| Compound | Symmetry | Case | lab value | Theory | Remark | Result |
|---|---|---|---|---|---|---|
| Ca3Ga2O5Cl2 | I4/mmm | - | - | DFT (LDA) | - | me* 0.55 m_e |
| ZrMo2O8 (zirconium molybdate) | P-3m1 | (0001)-plane biaxial strain: +0.75% | - | HSE06@PBE | - | calculated lowest direct bandgap 4.958 eV |
| SnC (tin carbide) | P63mc | P63mc before relaxation | - | DFT-PBE | - | mean atomic volume 16.4 Å^3/atom |
| Pt3ZnSe4 | - | sheet | - | DFT-PBE | doubtful | E_vac − E_VBM 5.48 eV |
| NaSrGa6 | P4/mmm | - | - | DFT (LDA) | - | density of electronic states g(E) within roughly 0.2 eV on either side of the Fermi level 0.457 states/eV per atom |
| CoBr2 (cobalt bromide) | - | 2D sheet | - | DFT-HSE06 | - | max. atomic spin moment ms 2.621 μB |
| SnSi4C5 | R3m | - | - | DFT-r2SCAN | - | calculated band-gap energy 1.35 eV |
| Al3P2As | I-4m2 | - | - | DFT-PBEsol | - | bulk elastic modulus 82 GPa |
| SrNb2C2 | P2/m | -1% biaxial strain in the (001) plane | - | DFT-r2SCAN | - | density of electronic states g(E) within roughly 0.2 eV on either side of the Fermi level 0.491 states/eV per atom; E(ε) − E(0) 2.364 meV atom⁻¹; mean biaxial stress (tension positive) -2.014 GPa |
| CaRhO3 | Cmcm | - | - | DFT-PBEsol | - | mean atomic volume 11.0 Å^3/atom |
| trigonal Te | P3121 | +1.5% biaxial strain in the (10-10) plane, other dimensions held | unstrained Te (P3221): highest zone-centre phonon = 142 cm⁻¹ (Raman) | PBEsol+D3 | without LO-TO splitting | highest-frequency Γ mode without LO–TO splitting 120 cm⁻¹ |
| R-Nb2O5 | C2/m | +2% uniaxial strain along [100] | unstrained Nb2O5 (phase not stated): density = 4.47 g/cm³ (theoretical (fully dense)) | DFT-PBEsol | - | cell parameter a 13.13 angstrom; cell parameter along the b axis 3.786 angstrom; unit-cell parameter c 3.941 angstrom; mass per unit volume 4.508 g/cm³; mean nearest-neighbour distance 1.864 angstrom; d_min(Nb–first shell) 1.794 angstrom |
| C16 Al2Cu | - | (001)-plane biaxial strain: +3% | unstrained Al2Cu (Al2Cu type, I4/mcm): band gap = 0 eV (a metal, no gap) | optB86b-vdW | - | calculated band-gap energy 0.00 eV |
| SrMg2Sb2 | P-3m1 | - | - | DFT-PBEsol | - | calculated lowest direct bandgap 1.518 eV |
| Ga2O3 (gallium(III) oxide) | R3m | - | Ga2O3 (β, monoclinic, C2/m): static permittivity = 10 | DFT-PBEsol | - | static k value 20.6 |
| Al3GaAs4 | P-43m | (111)-plane biaxial strain: -2.25% | - | DFT-PBEsol | - | E(ε) − E(0) 12.10 meV atom⁻¹; mean biaxial stress (tension positive) -3.836 GPa |
| BiSbI6 | - | 2D sheet, -1% uniaxial strain along the shortest lattice vector | - | DFT (LDA) | doubtful | hole eff. mass (directional harmonic avg.) 1.448 m_e |
| rock-salt yttrium monoselenide | Fm-3m | at 0.5 gigapascals | YSe (Fm-3m) at ambient pressure: band gap = 0 eV (a metal, no gap) | SCAN | - | calculated band-gap energy 0.00 eV |
| rock-salt scandium antimonide | Fm-3m | under uniaxial strain of -1% in the [001] direction | - | DFT (LDA) | without LO-TO splitting | highest-frequency Γ mode without LO–TO splitting 242 cm⁻¹ |
| K2LiGaH6 | Fm-3m | at 3 GPa | - | DFT-PBEsol | - | cell parameter a 7.508 angstrom; mass per unit volume 2.525 g/cm³; mean nearest-neighbour distance 1.968 angstrom; average distance from the Li site to its 6 nearest neighbors 1.985 angstrom |
| theta-tantalum nitride | - | - | volume = 10.78 Å³/atom (diffraction) | PET-OMAD-S (machine-learned potential) | - | mean atomic volume 10.6 Å^3/atom |
| WMo3Ru12 | Pmm2 | - | - | DFT (LDA) | doubtful: it includes the strain energy of another functional's geometry | heat of formation -0.06 eV/atom |
| NbPbS2 | P63/mmc | - | - | DFT-r2SCAN | doubtful | density of electronic states g(E) within roughly 0.2 eV on either side of the Fermi level 0.357 states/eV per atom |
| RbGeBrI2 | Cm | - | - | WC | - | me* 0.26 m_e |
| Na2CoGaO4 | C2/m | - | - | DFT-PBEsol | - | lowest zone-centre optic mode frequency (negative when imaginary) 179.4 cm⁻¹ |
| TiVO4 | P-421m | -1% uniaxial strain along [001] | - | DFT-PBEsol | - | mean atomic volume 9.9 Å^3/atom |
| NaNbO3 | Pm-3m | - | a = 3.91 Å (cubic, powder, HR-TEM); NaNbO3 (lueshite, Pbcm): density = 4.44 g/cm³ | DFT-PBE | - | mass per unit volume 4.324 g/cm³; mean nearest-neighbour distance 2.154 angstrom; cell parameter a 3.978 angstrom; minimum distance from Nb to any other atom 1.989 angstrom |
| Ta3NbO10 | Pm | under uniaxial strain of +1.5% in the [001] direction, other dimensions fixed | - | PET-OMat-S (machine-learned potential) | - | E(ε) − E(0) 3.112 meV atom⁻¹; σ_uniaxial (tensile > 0) 4.593 GPa |
| WSeTe | - | sheet | - | DFT-PBE | - | calculated lowest direct bandgap 1.191 eV |
| ZrTa6C7 | R-3m | (0001)-plane biaxial strain: -0.75% | - | DFT-PBEsol | - | density of electronic states g(E) within roughly 0.4 eV on either side of the Fermi level 0.293 states/eV per atom; E(ε) − E(0) 2.538 meV atom⁻¹; mean biaxial stress (tension positive) -4.878 GPa |
| VMo2NbO8 | Pmmm | at 12 gigapascals | - | LAK | doubtful | density of electronic states g(E) within roughly 0.4 eV on either side of the Fermi level 0.551 states/eV per atom |
| ScTaSb2Cl2 | P2/m | at 2 GPa | - | PBE+D3(BJ) | - | density of electronic states g(E) within roughly 0.2 eV on either side of the Fermi level 0.496 states/eV per atom |